Calculated properties

spinel Co2MnS4 / r2SCAN / largest local moment 3.90 μB / magnetisation μ_0M 0.00 T / ferromagnetic stabilization energy relative to the lowest competing magnetic order -66 meV per magnetic atom
orthorhombic Sr2Ni2GeN (space group Immm) / PBEsol (remark: the magnetic order is undecided) / net spin moment 0.07 Bohr magnetons per atom
tetragonal KMoF5 (space group P4/mmm) / PBE / net spin moment 0.00 Bohr magnetons per atom
orthorhombic VCoAs (space group Pnma) / PBE / net spin moment 0.00 Bohr magnetons per atom
CuFe2InTe4 (space group I-42m) / HSE06 / calculated E_g (direct) 1.81 eV
triclinic C20Sb3O2F5 (space group P1) / r2SCAN+rVV10 / calculated energy band gap 0.24 eV
P3BrCl14 (space group I4/m) / diffusion Monte Carlo on cohesion (with LDA's fixed nodes, against r2SCAN+rVV10) / DMC correction to the cohesive energy -0.10 eV per atom
tetragonal ThMnCuGe2 (space group P42/mmc) / r2SCAN / energy relative to the most stable decomposition products 9 meV atom⁻¹ / DOS at E_F 0.29 per eV per atom
rhombohedral Ti3Pt4Sb4 (space group R3m) / r2SCAN (remark: the magnetic order is undecided) / net spin moment 0.08 Bohr magnetons per atom
rock-salt SrSe / r2SCAN+rVV10 / cell volume per atom 30.4 Å³/atom [measured: volume 30.23 Å³/atom (diffraction)]
tetragonal ordered K0.5Na1.5O (space group I-42d) / HSE06 / calculated energy band gap 3.27 eV
orthorhombic CuZn2GaPo4 (space group Pmn21) / r2SCAN / net spin moment 0.00 Bohr magnetons per atom
orthorhombic MgMnVO4 (space group Imma) / r2SCAN / cell volume per atom 10.8 Å³/atom
SrPdGe (space group Pnma) / r2SCAN / formation energy from the elements -0.70 eV per atom
ST12 Si / LAK / calculated E_g (direct) 1.89 eV [measured: Si (Fd-3m): smallest direct gap 3.38 eV (298 K, approximate, transition at zone centre, electromodulation reflectance)]
cubic ordered SrBr0.5Cl1.5 (space group Pn-3m) / r2SCAN+rVV10 / bulk modulus (K) 38 GPa / shear modulus G 13 GPa / elastic modulus (E) 35 GPa